At the HSE06@PBE level, a free-standing 2D crystal of W2Se3S [#8] (1 ML) shows a calculated band gap of 2.08 eV.
When bulk Al (Fm-3m) is measured, the band gap is 0 eV (a metal, no gap). According to WC, the (10-10) surface of hcp Al [P63/mmc] (19.7 Å film) has a calculated band gap of 0.00 eV.
At the PBE+D3(BJ) level, a free-standing 2D crystal of indium gallium sulfide InGaS2 [#186] (thickness of 3 layers) (remark: doubtful) shows a calculated band gap of 1.11 eV.
When WSSe (R3m) is measured, the optical gap is 1.77 eV (film, 1 layer, 295 K, micro-photoluminescence peak). At the r2SCAN+rVV10 level, a sheet of WSSe [R3m] (5 layers) shows a calculated band gap of 0.00 eV.
At the PW91 level, the (110) surface of yttrium scandium nitride Y2Sc3N5 [#139] (9.3 Å thin film) (remark: doubtful: so small a gap may close between the k-points) shows a calculated band gap of 0.07 eV.
Experiment gives MgGeO3 (Pbca) an optical gap of 5.68 eV (polycrystal, 295 K, diffuse reflectance). According to DFT-HSE06, MgGeO3 [#12] has a calculated band gap of 4.47 eV.
In experiments on InP (P63mc), the band gap is 1.42 eV (nanostructure, 300 K, photoluminescence). According to HSE06@PBE, the (10-10) surface of wurtzite InP [P63mc] (10.8 Å film) has a calculated band gap of 1.69 eV.
At the DFT (LDA) level, the magnesium hafnium zirconium oxide Mg2HfZrO6 [#146] shows a calculated band gap of 4.72 eV.
At the DFT-PBEsol level, GeSn3Si2N8 [#6] shows a calculated band gap of 1.31 eV.
At the DFT-PBE level, a film, in (110) orientation, of tantalum carbide TaC (thickness ~8 Å, Nb replacing the outermost Ta atoms) shows a calculated band gap of 0.00 eV.
According to DFT-r2SCAN, the zinc mercury sulfide ZnHgS2 [#8] has a calculated band gap of 1.02 eV.
According to optB88-vdW, Si4Ge3C [#215] has a calculated band gap of 0.00 eV.